Computed values

At the SevenNet-l3i5 (machine-learned potential) level, V2TaNbN4 in P3m1 (remark: without LO-TO splitting) shows a highest Γ-point phonon frequency of 628 cm⁻¹.
According to vdW-DF-cx, Mg2H2O3 in P-3m1, trigonal (remark: without LO-TO splitting) has a highest Γ-point phonon frequency of 3655 cm⁻¹.
At the DFT-r2SCAN level, HgMg3Te4 in Amm2, orthorhombic (uniaxially strained by +1% along [001]) (remark: without LO-TO splitting) shows a highest Γ-point phonon frequency of 280 cm⁻¹.
According to DFT-PBEsol, Ta2NbPt in Fm-3m, cubic (remark: without LO-TO splitting) has a highest Γ-point phonon frequency of 228 cm⁻¹.
According to DFT-PBEsol, Ta3NbCN3 in Pm, monoclinic (remark: without LO-TO splitting) has a highest Γ-point phonon frequency of 693 cm⁻¹.
At the MACE-MPA-0 (machine-learned potential) level, YGaGe2 in P4/mmm, tetragonal (remark: without LO-TO splitting) shows a highest Γ-point phonon frequency of 188 cm⁻¹.
According to rVV10, bromine chloride (BrCl) in Cmcm, orthorhombic (biaxial ε∥ = -0.5%, (100) plane) (remark: doubtful: it relaxed to a cell whose proportions differ from the given one's by over 8%; without LO-TO splitting) has a highest Γ-point phonon frequency of 261 cm⁻¹.
At the DFT (LDA) level, tin monotelluride (SnTe) in Pnma, orthorhombic (remark: without LO-TO splitting) shows a highest Γ-point phonon frequency of 138 cm⁻¹.
At the DFT-PBEsol level, RbNaAuAs in Ama2 (remark: without LO-TO splitting) shows a highest Γ-point phonon frequency of 219 cm⁻¹.
At the DFT-PBEsol level, CsRb2MgBr5 in Immm, orthorhombic (biaxial ε∥ = +0.75%, (100) plane) (remark: without LO-TO splitting) shows a highest Γ-point phonon frequency of 247 cm⁻¹.
According to DFT-r2SCAN, 2H-copper(I) aluminate (biaxial ε∥ = -0.8%, (10-10) plane) (remark: without LO-TO splitting) has a highest Γ-point phonon frequency of 874 cm⁻¹. Measurements on unstrained CuAlO2 (delafossite, R-3m) find a highest zone-centre phonon of 767 cm⁻¹ (powder, Raman spectroscopy).
According to DFT-r2SCAN, 2H-carborundum in P63mc, hexagonal (+3% [1-100]/[11-20] shear strain) (remark: without LO-TO splitting) has a highest Γ-point phonon frequency of 847 cm⁻¹. Experiment gives unstrained SiC (3C (zinc blende), F-43m) a highest zone-centre phonon of 797.5 cm⁻¹ (292 K, FTIR reflectance).
According to DFT-PBEsol, HgMg3Se3Te in P3m1, trigonal (remark: without LO-TO splitting) has a highest Γ-point phonon frequency of 284 cm⁻¹.
According to DFT-r2SCAN, CuIn2AsSe2 in I-4m2, tetragonal (+3% (001) biaxial strain, out-of-plane dimension fixed) (remark: without LO-TO splitting) has a highest Γ-point phonon frequency of 204 cm⁻¹.
At the DFT-PBEsol level, Cd4SSe2Te in P-4m2, tetragonal (P = 6 GPa) (remark: without LO-TO splitting) shows a highest Γ-point phonon frequency of 302 cm⁻¹.
At the HSEsol level, Cs2KAuF6 in Fm-3m, cubic (remark: doubtful: the cells may be in different spin or electronic states, so their differences needn't come from the stated change; without LO-TO splitting) shows a highest Γ-point phonon frequency of 486 cm⁻¹.
According to MACE-MPA-0 (machine-learned potential), HgZn4STe4 in I-4 (remark: without LO-TO splitting) has a highest Γ-point phonon frequency of 249 cm⁻¹.
At the DFT-PBEsol level, PbZn4S4Te in R3m, rhombohedral (using the CdZn4S4Te cell parameters) (remark: without LO-TO splitting) shows a highest Γ-point phonon frequency of 368 cm⁻¹.
According to DFT-r2SCAN, Pb4HgTeSe4 in I4/m, tetragonal (remark: without LO-TO splitting) has a highest Γ-point phonon frequency of 127 cm⁻¹.
At the DFT-HSE06 level, Pd3AgCu2 in P4/mmm, tetragonal (remark: without LO-TO splitting) shows a highest Γ-point phonon frequency of 205 cm⁻¹.
According to PET-OMat-S (machine-learned potential), TaWMo2C4 in Pmm2 (remark: without LO-TO splitting) has a highest Γ-point phonon frequency of 717 cm⁻¹.
According to DFT-HSE06, Cs2MoOF5 in I4mm, tetragonal (biaxial ε∥ = -1.2%, (001) plane) (remark: without LO-TO splitting) has a highest Γ-point phonon frequency of 988 cm⁻¹.
According to DFT-r2SCAN, cubic perovskite BaSiO3 in Pm-3m (remark: without LO-TO splitting) has a highest Γ-point phonon frequency of 531 cm⁻¹.
According to DFT-PBEsol, Nb2Ge in P4/nmm, tetragonal (remark: without LO-TO splitting) has a highest Γ-point phonon frequency of 320 cm⁻¹.